Calculated properties

Task: estimate the r2SCAN+D3(BJ) result for orthorhombic TaWMo2S8 (space group Imm2) (+2.4% biaxial strain in the (010) plane).
Answer: average volume per atom 19.0 Å3/atom

Q: What does GGA-PBEsol give for HfTiN2 (space group P-6m2) (-3% biaxial strain in the (10-10) plane)?
A: The electronic DOS in a window of about ±0.2 eV centered on the Fermi energy is 0.669 states/eV per atom, the near-E_F spin polarization is 9.37 %, the largest local magnetic moment (spin contribution) is 0.287 Bohr magnetons and the average in-plane normal stress (+ tensile, − compressive) is -20.71 GPa.

Q: What does MACE-MPA-0 (machine-learned potential) give for orthorhombic TaWN2 (space group Pmm2) (-0.5% biaxial strain in the (010) plane)?
A: The average volume per atom is 10.3 Å3/atom.

Task: estimate the PET-OMat-S (machine-learned potential) result for RbRe2O6 (space group Fd-3m) (remark: without LO-TO splitting).
Answer: highest phonon wavenumber at q = 0 (without LO–TO splitting) 613 1/cm

Q: What does GFN1-xTB (tight binding) give for monoclinic SnGeSi10 (space group Cm)?
A: The average volume per atom is 22.8 Å3/atom.

Task: estimate the SCC-DFTB (tight binding) result for cubic Ag (space group Im-3m).
Answer: electronic DOS in a window of about ±0.2 eV centered on the Fermi energy 0.350 states/eV per atom, average electron speed at the Fermi level 11.51 10⁵ m/s and structural energy difference ΔE relative to the fcc phase 5.35 meV/atom

Q: What does GGA-PBEsol give for hexagonal ZnSiN2 (space group P-6m2) (remark: doubtful)?
A: The electronic DOS in a window of about ±0.2 eV centered on the Fermi energy is 0.107 states/eV per atom.

Measurements on unstrained InSbSe3 (Pnma) find a band gap of 0.92 eV (optical measurement).
Task: estimate the HSEsol result for InSbSe3 (space group R3m) (+1.5% biaxial strain in the (0001) plane).
Answer: calculated band gap 0.75 eV

Q: What does GGA-PBEsol give for hexagonal Sc2GaAlO6 (space group P-6m2) (-3.6% biaxial strain in the (11-20) plane, other dimensions held)?
A: The average in-plane normal stress (+ tensile, − compressive) is -18.77 GPa.

Q: What does SevenNet-0 (machine-learned potential) give for hexagonal ordered Ru2Ge0.5Si0.5 (space group P-6m2)?
A: The lowest ω_opt(Γ) (< 0 if imaginary) is -80.80 1/cm.

Task: estimate the rev-vdW-DF2 result for monoclinic LaTa3O9 (space group C2/m) (+2% uniaxial strain along [010]) (remark: doubtful).
Answer: CBM effective mass 0.47 m0

Task: estimate the PET-MAD-S 1.6 (machine-learned potential) result for monoclinic Ge2Bi2S5 (space group Cm).
Answer: average volume per atom 26.0 Å3/atom

Task: estimate the GLLB-SC result for hexagonal LiZnSb (space group P63mc).
Answer: calculated lowest direct band-gap energy E_dir 0.788 eV

Task: estimate the GGA-PBEsol result for tetragonal ordered Hf0.5Zr0.5Se2 (space group P-4m2) (remark: doubtful).
Answer: lowest ω_opt(Γ) (< 0 if imaginary) -62.73 1/cm

Q: What does GGA-PBEsol give for rhombohedral CaZn3O4 (space group R3m) (-3.6% uniaxial strain along [11-20], other dimensions held)?
A: The m_h* (harmonic average over directions) is 0.809 m0, the elastic strain energy is -1.347 meV/atom and the uniaxial stress (+ tensile, − compressive) is 0.991 GPa.

Task: estimate the PET-OMat-S (machine-learned potential) result for Ag3CuIn8 (space group C222) (-2.4% uniaxial strain along [100]) (remark: doubtful: it relaxed to a cell whose proportions differ from the given one's by over 8%).
Answer: average volume per atom 22.5 Å3/atom

Q: What does r2SCAN+rVV10 give for monoclinic ordered WS0.5Se1.5 (space group P21/m)?
A: The average volume per atom is 20.1 Å3/atom.

Task: estimate the GGA-PBE result for SnGeSi4O12 (space group C2) (-1% biaxial strain in the (001) plane).
Answer: distance from Si to its farthest first-shell neighbor 1.644 Å and lattice strain Δd/d_0 of the (001) planes 0.142 %

When Co (Fm-3m) is measured, the bulk modulus is 187 GPa (fcc).
Q: What does GGA-PBEsol give for Co (space group Fm-3m) (remark: doubtful)?
A: The B_0 is 253 GPa.

Task: estimate the GGA-PBE result for an ultrathin sheet of Hf3SeS5.
Answer: ionization potential (IP) 6.13 eV

Task: estimate the GLLB-SC result for monoclinic ordered Cd0.25Zn0.75Te (space group Pm).
Answer: calculated band gap 1.78 eV

Task: estimate the SevenNet-0 (machine-learned potential) result for TiHfC2 (space group R3m) (remark: without LO-TO splitting).
Answer: highest phonon wavenumber at q = 0 (without LO–TO splitting) 610 1/cm

Experiment gives AgBr (Fm-3m) a bulk modulus of 40.6 GPa.
Task: estimate the GGA-PBEsol result for B3 AgBr.
Answer: B_0 37 GPa

Task: estimate the r²SCAN result for trigonal ordered W0.5Mo0.5N (space group P3m1).
Answer: average volume per atom 11.7 Å3/atom

Measurements on unstrained PtS2 (P-3m1) find a volume of 18.26 Å³/atom (diffraction).
Q: What does rVV10 give for trigonal PtS2 (space group P-3m1) (-1% biaxial strain in the (0001) plane)?
A: The average volume per atom is 19.1 Å3/atom.

Q: What does GGA-PBE give for an ultrathin sheet of TiCl3 (on the lattice of AlCl3)?
A: The electronic DOS in a window of about ±0.2 eV centered on the Fermi energy is 0.714 states/eV per atom, the near-E_F spin polarization is 100 % and the largest local magnetic moment (spin contribution) is 0.746 Bohr magnetons.

Q: What does DFT-LDA give for hexagonal TaSiC2 (space group P63mc)?
A: The average volume per atom is 12.0 Å3/atom.

Q: What does GGA-PBEsol give for trigonal ordered GaAs0.875P0.125 (space group P3m1) (-2.4% biaxial strain in the (0001) plane)?
A: The cell length a is 3.874 Å, the c-axis length is 26.41 Å, the volumetric mass density is 5.385 g/cm3, the avg. NN distance r_NN is 2.395 Å, the shortest Ga nearest-neighbour distance is 2.362 Å and the distance from Ga to its farthest first-shell neighbor is 2.452 Å.

Q: What does GGA-PBE give for tetragonal ordered Cd0.5Zn0.5O (space group P-4m2) (remark: doubtful: it includes the strain energy of another functional's geometry)?
A: The formation energy per atom is -1.16 eV atom⁻¹.

Q: What does PBE+D3(BJ) give for rhombohedral Mg2AsI (space group R3m)?
A: The formation energy per atom is -0.65 eV atom⁻¹.

Q: What does GGA-PBE give for CsCl-type ZrRu?
A: The electronic DOS in a window of about ±0.2 eV centered on the Fermi energy is 0.315 states/eV per atom, the average electron speed at the Fermi level is 6.583 10⁵ m/s, the Drude plasma energy ħω_p averaged over directions is 4.684 eV and the mean ρ_0 × λ over crystal directions is 17.17 10⁻¹⁶ Ω m².

Task: estimate the PET-MAD-S 1.6 (machine-learned potential) result for hexagonal K6CSe (space group P-6m2) (remark: without LO-TO splitting).
Answer: highest phonon wavenumber at q = 0 (without LO–TO splitting) 211 1/cm